Calculated properties

According to r2SCAN meta-GGA, Mo3Pt (space group P63/mmc) has an atomic volume of 16 Å3/atom. Measurements on Mo3Pt (Pm-3n) find a volume of 15.50 Å³/atom (diffraction).
According to r2SCAN meta-GGA, WC (space group P63/mmc) has an atomic volume of 10 Å3/atom. When WC (P-6m2) is measured, the volume is 10.38 Å³/atom (300 K, diffraction).
At the r²SCAN+rVV10 level, BeAlPTe (space group Pmn21) shows an atomic volume of 21 Å3/atom.
According to r²SCAN+U, MgFe3O5 (space group Cmcm) has an atomic volume of 10 Å3/atom.